First-principles data

r2SCAN+SOC predicts that ScAuZn2 (I4/mmm) (on the lattice of ScIrZn2) has a mean density of states in a window of roughly ±0.2 eV centred on EF of 0.396 states/eV per atom and a mean Fermi speed of 4.968 10⁵ m/s.

DFT-PBEsol predicts that Pt2NiAl3 intermetallic (R3m) has a mean density of states in a window of roughly ±0.2 eV centred on EF of 0.472 states/eV per atom, a Voigt–Reuss–Hill shear modulus of 20.28 GPa, an aggregate Young's modulus Y (VRH) of 58.14 GPa, a c11 of 165.4 GPa, a c12 of 135.9 GPa and a c13 of 128.9 GPa.

WC predicts that Ti2NbSn (Ama2) (on the lattice of Ti2VSn) (remark: doubtful: the average over energy may be far from the value at the Fermi level itself, and can even change the other way) has a mean density of states in a window of roughly ±0.2 eV centred on EF of 1.447 states/eV per atom.

DFT (LDA) gives the mercury tin zinc telluride HgSn2ZnTe4 (C2/m) a mean density of states in a window of roughly ±0.2 eV centred on EF of 0.370 states/eV per atom.

DFT-PBEsol gives AlB2As2Sb (Imm2) (on the lattice of GaB2As2Sb) a mean density of states in a window of roughly ±0.2 eV centred on EF of 0.173 states/eV per atom.

DFT (r2SCAN) gives InCu5Sn2 intermetallic (Amm2) (remark: doubtful) a mean density of states in a window of roughly ±0.2 eV centred on EF of 0.227 states/eV per atom.

DFT (LDA) predicts that MoTiGe2Si2 (Amm2) has a mean density of states in a window of roughly ±0.2 eV centred on EF of 0.431 states/eV per atom.

N12 predicts that the copper nickel oxide CuNiO2 (C2/m) (-0.5% biaxial strain in the (001) plane) has a mean density of states in a window of roughly ±0.2 eV centred on EF of 0.326 states/eV per atom, a mean Fermi speed of 2.444 10⁵ m/s, a spin polarization ratio near the Fermi energy of 89.75 %, a maximum spin magnetic moment on a single atom of 1.038 Bohr magnetons, an E_strain of -0.297 meV per atom and an average in-plane stress (tensile positive) of -1.332 GPa.

DFT (LDA) gives the zirconium vanadium carbide Zr2VC (P-6m2) a mean density of states in a window of roughly ±0.2 eV centred on EF of 1.208 states/eV per atom.

DFT-PBEsol gives TiTaWAl intermetallic (F-43m) (remark: doubtful: the average over energy may be far from the value at the Fermi level itself, and can even change the other way) a mean density of states in a window of roughly ±0.2 eV centred on EF of 0.357 states/eV per atom.

vdW-DF-C09 predicts that TaAg2 intermetallic (Cmcm) has a mean density of states in a window of roughly ±0.2 eV centred on EF of 0.649 states/eV per atom.

DFT (LDA) gives AgZn4Al2 intermetallic (C2/m) (on the lattice of MgZn4Al2) (remark: doubtful) a mean density of states in a window of roughly ±0.2 eV centred on EF of 0.340 states/eV per atom.

r2SCAN+SOC gives MgInCu4 intermetallic (F-43m) a mean density of states in a window of roughly ±0.2 eV centred on EF of 0.437 states/eV per atom.

vdW-DF2 gives the rubidium potassium tin antimonide RbKSn2Sb2 (P4mm) a mean density of states in a window of roughly ±0.2 eV centred on EF of 0.518 states/eV per atom.

WC gives the lanthanum copper telluride LaCuTe (P4/nmm) a mean density of states in a window of roughly ±0.2 eV centred on EF of 0.190 states/eV per atom.

DFT-PBEsol predicts that the vanadium boride VB4 (Immm) has a mean density of states in a window of roughly ±0.2 eV centred on EF of 0.310 states/eV per atom, a Voigt–Reuss–Hill shear modulus of 245.0 GPa, an aggregate Young's modulus Y (VRH) of 563.4 GPa, a νH of 0.150, a longitudinal sound velocity vl (polycrystalline) of 12.11 km/s and a shear sound speed (polycrystalline) of 7.774 km/s.

hybrid DFT (HSE06) gives AlLa intermetallic (Pm-3m) (on the lattice of MgLa) a mean density of states in a window of roughly ±0.2 eV centred on EF of 0.325 states/eV per atom and a mean Fermi speed of 5.727 10⁵ m/s.

DFT (LDA) gives the tungsten aluminum oxide WAlO4 (Cmmm) (+3.6% biaxial strain in the (010) plane) a mean density of states in a window of roughly ±0.2 eV centred on EF of 0.236 states/eV per atom.

WC gives Ir2Ag intermetallic (I4/mmm) a mean density of states in a window of roughly ±0.2 eV centred on EF of 0.857 states/eV per atom and a mean Fermi speed of 3.625 10⁵ m/s.

rSCAN gives AgAuIn2 intermetallic (P-3m1) a mean density of states in a window of roughly ±0.2 eV centred on EF of 0.403 states/eV per atom and a mean Fermi speed of 10.60 10⁵ m/s.

DFT (r2SCAN) gives CdGe3C2 (P3m1) (at 5 GPa) a mean density of states in a window of roughly ±0.2 eV centred on EF of 0.253 states/eV per atom.

DFT (r2SCAN) gives LaPtGeN (P4/nmm) a mean density of states in a window of roughly ±0.2 eV centred on EF of 0.389 states/eV per atom.

hybrid DFT (HSE06) gives LaNi4Zn intermetallic (Cmmm) (on the lattice of LaPd4Zn) a mean density of states in a window of roughly ±0.2 eV centred on EF of 0.461 states/eV per atom.

SOGGA predicts that Ge2MnSe4 (R-3m) (at 2 GPa) has a mean density of states in a window of roughly ±0.2 eV centred on EF of 0.447 states/eV per atom, a spin polarization ratio near the Fermi energy of 36.13 % and a maximum spin magnetic moment on a single atom of 3.433 Bohr magnetons.

vdW-DF3-opt1 predicts that Ta3Tl intermetallic (P4/mmm) (at 3 GPa) has a mean density of states in a window of roughly ±0.2 eV centred on EF of 0.522 states/eV per atom and a mean Fermi speed of 3.669 10⁵ m/s.

DFT (r2SCAN) gives PtAg2Cu3 intermetallic (P2/m) a mean density of states in a window of roughly ±0.2 eV centred on EF of 0.301 states/eV per atom.

DFT (r2SCAN) gives quaternary Heusler SnNiCoMn (F-43m) (+1% biaxial strain in the (001) plane) a mean density of states in a window of roughly ±0.2 eV centred on EF of 0.234 states/eV per atom, a mean Fermi speed of 7.510 10⁵ m/s, a spin polarization ratio near the Fermi energy of 32.70 %, a maximum spin magnetic moment on a single atom of 3.888 Bohr magnetons, an E_strain of 1.661 meV per atom and an average in-plane stress (tensile positive) of 2.034 GPa.

Experiment gives CoFe0.5Al0.5 (Pm-3m) an ordered moment of 2.68 μB (film, 10 nm, for Fe, 300 K, XMCD sum rules). DFT-PBEsol gives Co2FeAl intermetallic (Fm-3m) a mean density of states in a window of roughly ±0.2 eV centred on EF of 0.280 states/eV per atom, a mean Fermi speed of 6.003 10⁵ m/s, a spin polarization ratio near the Fermi energy of 54.74 % and a maximum spin magnetic moment on a single atom of 2.729 Bohr magnetons.

hybrid DFT (HSE06) gives YZr2Au intermetallic (P4mm) (on the lattice of YZr2Ni) a mean density of states in a window of roughly ±0.2 eV centred on EF of 0.749 states/eV per atom and a mean Fermi speed of 3.020 10⁵ m/s.

BEEF-vdW predicts that Ir5Pt3 intermetallic (P4/mmm) (on the lattice of Ir5Rh3) has a mean density of states in a window of roughly ±0.2 eV centred on EF of 1.304 states/eV per atom.

r2SCAN+SOC gives Sc2CuGa3 intermetallic (P3m1) a mean density of states in a window of roughly ±0.2 eV centred on EF of 0.198 states/eV per atom.

DFT (LDA) gives L10 IrNb (-1.5% uniaxial strain along [100]) a mean density of states in a window of roughly ±0.2 eV centred on EF of 0.814 states/eV per atom, a mean Fermi speed of 6.338 10⁵ m/s, an E_strain of 4.598 meV per atom and a uniaxial stress σ (positive in tension) of -6.045 GPa.